Calculated properties

Calculations on La₂Cr₂O₃S₂ (space group I4/mmm) with r²SCAN (remark: not the ground state) yield a volume per atom of 17 Å³/atom.
With SevenNet-0+D3(BJ) (machine-learned potential), we obtain for CsKH₂Cl₄ (space group I422) a volume per atom of 26 Å³/atom.
Calculations on Y₆Co₄NiPd (space group I4/mmm) (uniaxial strain ε = +1.2% along [100]) with r²SCAN yield a volume per atom of 20 Å³/atom.
Calculations on CaAgAsO4 (space group I-4) with PBEsol yield a volume per atom of 18 Å³/atom.
With MACE-MPA-0 (machine-learned potential), we obtain for Ga₂PSb (space group R3m) (-1.2% isotropic strain within the (0001) plane) a volume per atom of 25 Å³/atom.
Calculations on cadmium titanate (CdTiO₃) (space group R3c) with MACE-MPA-0 (machine-learned potential) yield a volume per atom of 12 Å³/atom. Experiment gives CdTiO3 (Pna21) a volume of 11.03 Å³/atom (diffraction).
Calculations on SrMgO4 (space group C2) with AM05 yield a volume per atom of 12 Å³/atom.
With r²SCAN, we obtain for Al₃As₂Sb (space group I4̄m2) a volume per atom of 25 Å³/atom.
Calculations on MgCdSTe (space group P3m1) (+1% uniaxial strain along [0001]) with HSE06 yield a volume per atom of 29 Å³/atom.
Calculations on ScHfRuCu (space group F4̄3m) with r²SCAN yield a volume per atom of 17 Å³/atom.
With r²SCAN, we obtain for SrCaHf₂N₄ (space group P4mm) a volume per atom of 16 Å³/atom.
Calculations on InGaN₂ (space group R3m) with GFN1-xTB (tight binding) yield a volume per atom of 15 Å³/atom.
With HSE06, we obtain for W₂RuPt (space group Pmmm) a volume per atom of 15 Å³/atom.
With PET-OMAD-S+D3(BJ) (machine-learned potential), we obtain for MgZnHgO₃ (space group P2/m) (uniaxial strain ε = +2% along [001]) a volume per atom of 12 Å³/atom.
Calculations on Zn₂Al (space group P3̄m1) with rSCAN yield a volume per atom of 15 Å³/atom.
With OFR2, we obtain for CdLa₃O (space group Pm3̄m) (uniaxial strain ε = -1% along [110]) a volume per atom of 25 Å³/atom.
With LDA, we obtain for AgInS2 (space group P3m1) a volume per atom of 20 Å³/atom. In the lab, AgInS2 (R-3m) shows a volume of 19.76 Å³/atom (diffraction).
Calculations on Cr3Si (space group Pm-3n) (-2% biaxial strain in the (111) plane) with PET-OMAD-S (machine-learned potential) yield a volume per atom of 11 Å³/atom. As measured, unstrained Cr3Si (Pm-3n) has a volume of 11.81 Å³/atom (diffraction).
With LDA, we obtain for SnPtO₄ (space group P2/m) a volume per atom of 11 Å³/atom.
With HSE06, we obtain for YGdAl4 (space group F-43m) a volume per atom of 20 Å³/atom.
With MS0, we obtain for beta-beryllium oxide (uniaxial strain ε = -1% along [110]) a volume per atom of 7 Å³/atom. Experiment gives unstrained BeO (P42/mnm) a volume of 6.97 Å³/atom (diffraction).
Calculations on Ga₃P₂As (space group Imm2) with PET-OMAD-S (machine-learned potential) yield a volume per atom of 21 Å³/atom.
Calculations on TaWMo2Si8 (space group Pmmm) with optPBE-vdW yield a volume per atom of 14 Å³/atom.
With MACE-MPA-0 (machine-learned potential), we obtain for Sr₄MgAg (space group P4/mmm) a volume per atom of 41 Å³/atom.
Calculations on La3Hg2 (space group I4/mmm) with r²SCAN yield a volume per atom of 31 Å³/atom.
Calculations on Pt₂PdGa (space group P4/mmm) with TM yield a volume per atom of 15 Å³/atom.
Calculations on AgCuHgSnTe₄ (space group I4̄) with WC yield a volume per atom of 31 Å³/atom.
With optB88-vdW, we obtain for ZrSn2S4Se2 (space group P3m1) (-1.5% uniaxial strain along [11-20]) a volume per atom of 24 Å³/atom.
With r²SCAN, we obtain for NaLaSeS (space group C2/m) a volume per atom of 27 Å³/atom.
Calculations on KAg₃ZrSe₄ (space group P4̄3m) with LDA yield a volume per atom of 28 Å³/atom.
Calculations on PtIr₂Si₄ (space group R3̄m) (P = 3 GPa) with optB88-vdW yield a volume per atom of 16 Å³/atom.
With PET-OMat-S (machine-learned potential), we obtain for SnPb₅Se₆ (space group P3̄1m) a volume per atom of 30 Å³/atom.